First-principles data

* Sn$_2$Ge$_3$ (space group C2/c), $\mathrm{Pb_{Sn}}$ (next to 4 Ge), on 1 of 12 sublattice sites: r2SCAN unit-cell edge length a 6.043 angstrom, b lattice parameter 30.46 angstrom, lattice parameter c 4.268 angstrom, average distance from the dopant site to its 4 nearest neighbors 2.700 angstrom, relative change in volume per atom 0.666 %
* BiAgYb (space group P6$_3$mc): r2SCAN unit-cell edge length a 4.842 angstrom, lattice parameter c 7.701 angstrom, mass density 10.41 g cm⁻³, mean NN distance 2.973 angstrom, minimum nearest-neighbour distance 2.898 angstrom; vs measured: a = 4.806, c = 7.776 Å (powder XRD)
* TiZrSe$_4$ (space group P2/m), $\mathrm{Li_{Ti}}$, on 1 of 4 sublattice sites: r²SCAN+D3(BJ) unit-cell edge length a 5.966 angstrom, b lattice parameter 3.703 angstrom, lattice parameter c 6.359 angstrom, average distance from the dopant site to its 6 nearest neighbors 2.708 angstrom, relative change in volume per atom -1.084 %
* Au$_2$CaBaAs$_2$ (space group P$\bar{3}$m1): PBEsol unit-cell edge length a 4.457 angstrom, lattice parameter c 8.347 angstrom, mass density 8.338 g cm⁻³, mean NN distance 2.809 angstrom, minimum nearest-neighbour distance 2.578 angstrom
* Tl$_2$GeS$_3$ (space group P$\bar{1}$), $\mathrm{Bi_{Ge}}$, on 1 of 6 sublattice sites: r²SCAN+rVV10 unit-cell edge length a 6.918 angstrom, b lattice parameter 6.620 angstrom, lattice parameter c 8.395 angstrom, average distance from the dopant site to its 4 nearest neighbors 2.638 angstrom, relative change in volume per atom 1.877 %
* Ga$_2$Cu$_2$Se$_3$Te (space group C2): r2SCAN unit-cell edge length a 12.64 angstrom, b lattice parameter 5.711 angstrom, lattice parameter c 5.727 angstrom
* full-Heusler Co$_2$MnGe, $\mathrm{Cr_{Mn}}$, 12.5% Cr doping: PBEsol unit-cell edge length a 5.654 angstrom, average distance from the dopant site to its 8 nearest neighbors 2.445 angstrom, relative change in volume per atom 0.046 %
* In$_4$Ir$_2$Y$_3$ (space group P$\bar{6}$): r2SCAN unit-cell edge length a 7.796 angstrom, lattice parameter c 3.855 angstrom
* MoZrN$_2$ (space group Pnma): r2SCAN unit-cell edge length a 5.518 angstrom, b lattice parameter 3.049 angstrom, lattice parameter c 10.47 angstrom, mass density 8.112 g cm⁻³, mean NN distance 2.161 angstrom, minimum nearest-neighbour distance 2.116 angstrom
* Rh$_4$MgSr$_2$Ge$_3$ (space group C222), $\mathrm{Ga_{Ge}}$ (4-fold site), on 1 of 9 sublattice sites: r2SCAN unit-cell edge length a 6.002 angstrom, b lattice parameter 6.002 angstrom, lattice parameter c 10.52 angstrom, average distance from the dopant site to its 4 nearest neighbors 2.620 angstrom, relative change in volume per atom 0.139 %
* rock-salt ScS (space group Fm-3m), Re substituting for Sc, 1 in 16: r2SCAN unit-cell edge length a 5.241 angstrom, average distance from the dopant site to its 6 nearest neighbors 2.537 angstrom, relative change in volume per atom 1.337 %
* CoMn$_2$Ge (space group F$\bar{4}$3m), $\mathrm{Mg_{Ge}}$, on 1 of 8 sublattice sites: r2SCAN unit-cell edge length a 5.956 angstrom, average distance from the dopant site to its 8 nearest neighbors 2.637 angstrom, relative change in volume per atom 0.448 %
* BeSnPAs (space group I212121): r2SCAN unit-cell edge length a 5.507 angstrom, b lattice parameter 5.510 angstrom, lattice parameter c 11.09 angstrom
* CuPd$_6$As (space group I4/mmm): r2SCAN unit-cell edge length a 4.101 angstrom, lattice parameter c 13.79 angstrom, mass density 11.13 g cm⁻³, mean NN distance 2.625 angstrom, minimum nearest-neighbour distance 2.573 angstrom
* SnSi7Ge8 (space group P-42m): r2SCAN unit-cell edge length a 5.610 angstrom, lattice parameter c 11.22 angstrom
* Pb2SSe (space group Cm), As substituting for S (site 3 of 3), 11.1% As: r2SCAN unit-cell edge length a 14.25 angstrom, b lattice parameter 4.297 angstrom, lattice parameter c 12.14 angstrom, average distance from the dopant site to its 6 nearest neighbors 2.990 angstrom, relative change in volume per atom -0.282 %